Simulation summary

With r2SCAN+U, we obtain for Bi₂NiTiO₆ (P2₁/c, no. 14) a bulk modulus of 173 GPa.
Calculations on NbAu₃Zn₂ (P4/mmm, no. 123) with DFT (r2SCAN) yield a bulk modulus of 152 GPa.
Calculations on CaNiAs₂ (Cmcm, no. 63) with DFT (r2SCAN) yield a bulk modulus of 85 GPa.
With DFT (r2SCAN), we obtain for β-lithium sodium sulfate (P31c, no. 159) a bulk modulus of 44 GPa.
Calculations on HfNi₅B₂ (Immm, no. 71) with DFT (r2SCAN) yield a bulk modulus of 245 GPa.
Calculations on Sc₃RuAu₂ (P4/mmm, no. 123) with DFT (r2SCAN) yield a bulk modulus of 127 GPa.
With DFT (r2SCAN), we obtain for La₂CrVS₆ (P2₁/c, no. 14) a bulk modulus of 86 GPa.
Calculations on BaAl2SnS6 (C2/c) with r2SCAN+rVV10 yield a bulk modulus of 55 GPa.
Calculations on Sr₃Pt (P6₃22, no. 182) with DFT (r2SCAN) yield a bulk modulus of 21 GPa.
With DFT (r2SCAN), we obtain for strontium orthostannate (Pbam, no. 55) a bulk modulus of 116 GPa. Measurements on Sr2SnO4 (I4/mmm) find a bulk modulus of 122 GPa (powder, synchrotron XRD in a diamond anvil cell).
Calculations on C7H6Br2N4Zn (P21/c) with r2SCAN+rVV10 yield a bulk modulus of 16 GPa.
Calculations on tungsten trioxide (Im3̄, no. 204) with DFT (r2SCAN) yield a bulk modulus of 45 GPa. Measurements on WO3 (P21/c) find a bulk modulus of 27 GPa.
With DFT (r2SCAN), we obtain for TaMn2FeC (P4/mmm) a bulk modulus of 220 GPa.
Calculations on Sc₂MgCu (P4/mmm, no. 123) with DFT (r2SCAN) yield a bulk modulus of 64 GPa.
Calculations on CrZr₃S₈ (R3̄m, no. 166) with r2SCAN+rVV10 yield a bulk modulus of 38 GPa.
Calculations on Ba₆SbS₄ (Cmcm, no. 63) with r2SCAN+rVV10 yield a bulk modulus of 36 GPa.